First-principles data

DFT-LDA run on tetragonal ScInN₂ (#129), superlattice period 2 + 2 finished: calculated band-gap energy = 0.27 eV
DFT-LDA run on trigonal Pd₂CuAu (#156), lattice parameters set to Pd₂CuIn values (remark: doubtful) finished: density of states within about 0.2 eV of the Fermi energy = 0.754 states/eV per atom
DFT (PBEsol) run on cubic CdTe finished: average volume per atom = 34.4 Å3/atom; vs measured: volume 34.01 Å³/atom (diffraction)
r2SCAN meta-GGA run on trigonal GaBPSb (#156) finished: directionally averaged hole effective mass (harmonic mean) = 0.233 mₑ